Computed values

1. AsMoP2Ta2 (Amm2): PBEsol wavenumber of the lowest-lying optical phonon at the Brillouin zone centre (negative if imaginary) 142.5 cm⁻¹, electron-phonon interaction constant lambda 0.251, electronic mean free path at T = 300 K 7.885 nm
2. SSnTe (P63mc), uniaxial strain ε = +1% along [1-100]: HSE03+SOC average DOS within approximately ±0.2 eV of the Fermi level 0.159 states/eV per atom
3. InSn (P4/mmm), at a pressure of 1 GPa: PBEsol (remark: without LO-TO splitting) highest phonon wavenumber at q = 0 (without LO–TO splitting) 102 cm⁻¹
4. GaSbZr6 (Pm-3): LDA V/N 20.3 Å³/atom
5. BeO2Rb2 (I4/mmm): MACE-MPA-0 (machine-learned potential) stiffness matrix element C44 3.71 GPa, polycrystalline Poisson's ratio ν (Hill average) 0.342, longitudinal acoustic velocity (polycrystalline average) 3.265 km/s, shear sound speed (polycrystalline) 1.598 km/s, Debye characteristic temperature from elastic data 190.7 K
6. 3R-NbSe2: GFN1-xTB (tight binding) (remark: doubtful: it relaxed to a cell whose proportions differ from the given one's by over 8%) V/N 17.7 Å³/atom [lab value: volume = 21.62 Å³/atom (diffraction)]
7. Al3NP2 (P-4m2): PBEsol wavenumber of the lowest-lying optical phonon at the Brillouin zone centre (negative if imaginary) 88.66 cm⁻¹, average ε∞ 7.992, lattice thermal conductivity at 300 K, averaged over x, y and z 22.85 W/m·K, phonon thermal conductivity perpendicular to the c-axis at 300 K 26.22 W/m·K, average lattice thermal conductivity of the isotopically pure crystal at 300 K 22.85 W/m·K, static refractive index n(0) averaged over directions 2.827
8. Cu2Se5Y2Zn (Cm), in the Cu2ZnIn2Se5 lattice: r2SCANh theoretical energy band gap 1.59 eV